Calculated properties

* CrZrCN (P4/mmm): LAK computed band gap 0.00 eV
* CrFe3V4O16 (C2): r²SCAN largest spin moment on one atom 4.110 μB
* Co2PdNi2 (R-3m, no. 166), pressure: 10 GPa: GGA-PBEsol lattice constant a 2.507 Å, lattice constant c 30.25 Å, density 10.34 g/cm³, mean distance to the nearest neighbour 2.417 Å, shortest distance from Ni to its first shell of neighbours 2.395 Å, longest distance from Ni to its first shell of neighbours 2.507 Å
* HfSnS4 (Imma, no. 74), -1.5% (010) biaxial strain: PBE0@PBE computed band gap 1.52 eV
* Hf3WC4 (R-3m, no. 166), -1.2% (11-20) biaxial strain: SevenNet-0 (machine-learned potential) energy relative to the unstrained cell 4.676 meV/atom, mean in-plane stress, positive in tension -5.322 GPa
* ordered Mg0.5Cd0.5Ag (Fm-3m, no. 225): vdW-DF-C09 elastic constant C44 63.79 GPa, Poisson's ratio (Hill average) 0.347
* SrNi2AuGa (P4/nmm, no. 129): GGA-PBE formation energy -0.27 eV/atom
* KMnF3 (P4/mmm, no. 123): HSEsol net magnetic moment 0.00 μB/atom
* BaSrTi2O6 (P4mm, no. 99): GGA-PBEsol (remark: without LO-TO splitting) highest zone-center phonon frequency 753 cm-1
* Ga3Al5As8 (P3m1), -1.2% biaxial strain in the (11-20) plane: GGA-PBE mean electron effective mass 0.11 m_e
* Hg3Sb2 (Pn-3m), on the lattice of Cd3Sb2: TPSS computed band gap 0.00 eV
* GeBi2Te4 (R-3m), at 4.5 GPa: GGA-PBE computed band gap 0.29 eV; vs experiment: GeBi2Te4 (R-3m) at ambient pressure: band gap 0.2 eV